With GGA-PBEsol, we obtain for Sr4Sn4As3P (Cm) a mean distance from As to its 2 nearest neighbours of 2.507 Å and a mean distance from P to its 2 nearest neighbours of 2.407 Å.
With r²SCAN, we obtain for La3Y3Li3Mg2Al (Imm2) a density of 3.817 g/cm³, a mean distance to the nearest neighbour of 3.270 Å, a lattice constant a of 5.415 Å, a lattice constant b of 16.26 Å, a lattice constant c of 7.707 Å and a mean distance from the Li site to its 14 nearest neighbours of 3.546 Å.
With r²SCAN, we obtain for cesium potassium thallium fluoride (CsK2TlF4) (Cm) a static permittivity of 12.5.
With r²SCAN, we obtain for Zn2SiO4 (P-3m1) a volume of 10.6 Å³ per atom. In the lab, Zn2SiO4 (R-3) shows a volume of 12.52 Å³/atom (diffraction).